Crystal	Symmetry	Case	Functional	Remark	Formation energy per atom [eV/atom]	observed
GeSi3C3Sn	P3m1	-	SevenNet-l3i5 (machine-learned potential)	doubtful: it includes the strain energy of another functional's geometry	0.01	-
BaB2ZrO6	R-3	-	WC	-	-3.05	-
Mo2SeTe3	P3m1	-	optB88-vdW	doubtful: it includes the strain energy of another functional's geometry	-0.33	-
SnCo3Ti3Si2	P-62m	-	DFT (r2SCAN)	-	-0.55	-
Ti2SrSnO6	P4mm	-	SevenNet-l3i5 (machine-learned potential)	-	-2.68	-
hafnium zirconate (HfZrO4)	P4/mmm	-	DFT-PBEsol	-	-3.57	-
TiHfInCuO6	R3	-	DFT (r2SCAN)	-	-2.55	-
ZrSiC2	P6_3mc	-	DFT-PBE	-	-0.01	-
BiMnS3	C2/m	-	MACE-MPA-0 (machine-learned potential)	doubtful: it includes the strain energy of another functional's geometry	-0.35	-
ZrTi3CrN5	I4mm	-	DFT (r2SCAN)	doubtful: it includes the strain energy of another functional's geometry	-1.66	-
MnLa2Ba2O6	I4/mmm	-	DFT-PBE	doubtful: it includes the strain energy of another functional's geometry	-2.72	-
TaNb2C3	P-6m2	-	DFT (LDA)	doubtful: it includes the strain energy of another functional's geometry	-0.22	-
AlGaSb2	Ima2	-	DFT-PBEsol	-	-0.11	-
Pb2FeCoO6	Fm-3m	-	DFT-PBEsol	-	-1.09	-
Sc3NbN4	Pm-3m	-	PET-OMAD-S (machine-learned potential)	-	-1.94	-
InGaAl2P4	Cm	-	DFT-PBEsol	-	-0.42	-
magnesium metastannate (MgSnO3)	Pnma	-	DFT-PBEsol	-	-2.14	-
AlGa5As6	P3m1	-	DFT-PBEsol	-	-0.32	-
Ca3ZnO4	Pmm2	-	vdW-DF-cx	-	-2.70	-
vanadia (V2O5)	C2/m	-	DFT (LDA)	-	-2.41	V2O5 (Pmmn): formation enthalpy -1551 kJ/mol, or -2.296 eV/atom (powder, 298 K, standard enthalpy quoted from the CRC Handbook)
MnPdSb	I-4m2	-	WC	not the ground state; doubtful: it includes the strain energy of another functional's geometry	-0.16	-
NbTaO5	Pm	-	DFT (LDA)	-	-3.11	-
SnTeO4	Cmmm	-	DFT-PBE	-	-1.19	-
MoTiS4	Cm	-	r2SCAN+rVV10	doubtful: it includes the strain energy of another functional's geometry	-1.16	-
MoV2TiN4	P-3m1	P-3m1 ordering, 9% unlike pairs	SevenNet-l3i5 (machine-learned potential)	-	-1.03	-
Al4CuIr	P4/mmm	-	MACE-MPA-0 (machine-learned potential)	-	-0.37	-
CrKAs2O7	C2	-	DFT-PBE	doubtful: it includes the strain energy of another functional's geometry	-1.37	-
NiZrP	P-62m	-	DFT-PBE	-	-1.08	-
rocksalt gallium(III) nitride	Fm-3m	-	DFT-PBE	-	0.00	GaN (P63mc): formation enthalpy -37.7 kcal/mol (N2 equilibrium pressure)
GaBiCu2O4	P-3m1	-	MACE-MPA-0 (machine-learned potential)	-	-1.09	-
SnCuIn2	P4/mmm	-	PET-OMat-S (machine-learned potential)	-	0.08	-
In2NiSn	P4/mmm	-	PET-OMat-S (machine-learned potential)	-	0.03	-